Simulation summary

At the DD-RSH-CAM level, rhombohedral KYIn₂Cl₆ [R3, no. 146] (sheared by +1.5% between the [11̄00] and [0001] axes) shows a calculated minimum direct band gap of 5.938 eV.
According to HSE12, Cs2KSnOF5 [I4mm] has a calculated minimum direct band gap of 5.216 eV.
At the r²SCANh level, trigonal PtTl₂F₆ [P3̄m1, no. 164] (remark: doubtful: the step to a band edge, which was taken from another method's bands, may not hold here) shows a calculated minimum direct band gap of 3.601 eV and a median optical transition energy of 8.179 eV.
At the HSE06+D3 level, triclinic C₁₀H₆Cl₂N₂O₄ [P1̄, no. 2] shows a calculated minimum direct band gap of 2.376 eV.
According to RS-DDH, Rb2SrZn2S4 [C2/m] (on the lattice of Cs2SrZn2S4) has a calculated minimum direct band gap of 3.842 eV.
According to SOGGA, orthorhombic V₂MoO₈ [Cmm2, no. 35] (+1% (010) biaxial strain) has a calculated minimum direct band gap of 1.267 eV.
According to GLLB-SC, monoclinic ordered Ga₀.₅Al₀.₅N [Cm, no. 8] (-2.4% (001) biaxial strain) has a calculated minimum direct band gap of 4.840 eV.
At the GLLB-SC level, rhombohedral CuGaSi₂O₆ [R3, no. 146] (at 20 gigapascals) shows a calculated minimum direct band gap of 3.692 eV.
Measurements on In0.6Al0.4P (alloy, P63mc) find a band gap of 2.23 eV (nanostructure, 300 K, photoluminescence). According to LDA, rhombohedral ordered In₀.₆Al₀.₄P [R3m, no. 160] (-1% (112̄0) biaxial strain) has a calculated minimum direct band gap of 1.181 eV.
According to HSE, ZrMoWO8 [Cm] has a calculated minimum direct band gap of 4.284 eV.
According to HSE, rhombohedral GaAl₂B₂As₅ [R3m, no. 160] has a calculated minimum direct band gap of 1.113 eV.
According to WC, gamma-CsPbI₃ has a calculated minimum direct band gap of 2.435 eV.
When unstrained In2Ge2O7 (C2/m) is measured, the band gap is 4.43 eV. According to HSE, monoclinic In₂Ge₂O₇ (sheared by +1.5% between the [001] and [010] axes) has a calculated minimum direct band gap of 3.890 eV, a mh* (harmonic average over directions) of 1.397 m_0, a total energy per atom referenced to zero strain of 0.642 meV per atom and a shear stress component of 1.065 GPa.
According to BLYP, orthorhombic Ge₂SnSiO₈ [Pmmm, no. 47] has a calculated minimum direct band gap of 1.405 eV.
At the GGA-PBEsol level, orthorhombic SiGe₁₁ [C222, no. 21] (remark: doubtful: the gap is so narrow that the bands may be crossed or inverted) shows a calculated minimum direct band gap of 0.189 eV.
According to M08-HX, C7H8S [P21] has a calculated minimum direct band gap of 6.700 eV.
According to HSE, orthorhombic Mg₄SSe₂Te [C222, no. 21] has a calculated minimum direct band gap of 3.260 eV.
At the HSE level, tetragonal AuAlSnSe₄ [I4̄, no. 82] shows a calculated minimum direct band gap of 1.512 eV, a mh* (harmonic average over directions) of 0.325 m_0, a Voigt–Reuss–Hill shear modulus of 17.01 GPa, an E_Hill of 43.54 GPa, a C11 of 47.29 GPa and a C12 of 20.55 GPa.
At the HSE level, rhombohedral NaRhS₂ [R3m, no. 160] shows a calculated minimum direct band gap of 2.179 eV and a mh* (harmonic average over directions) of 1.537 m_0.
At the DD-r²SCANH level, rhombohedral SrSnZr₂O₆ [R3, no. 146] (at 16 gigapascals) shows a calculated minimum direct band gap of 4.351 eV.
According to DD-RSH-CAM, monoclinic C₅H₅ClIAs [P2₁/m, no. 11] (at 2 gigapascals) has a calculated minimum direct band gap of 3.950 eV.
According to r²SCAN+rVV10, trigonal In₂Zn₂O₅ [P3̄m1, no. 164] has a calculated minimum direct band gap of 1.684 eV.
At the HSE03 level, monoclinic ordered Sn₀.₅Si₀.₅O₂ [Cc, no. 9] shows a calculated minimum direct band gap of 4.814 eV.
According to HSE, tetragonal B₂GaAl₂N₅ [I4̄m2, no. 119] has a calculated minimum direct band gap of 4.615 eV.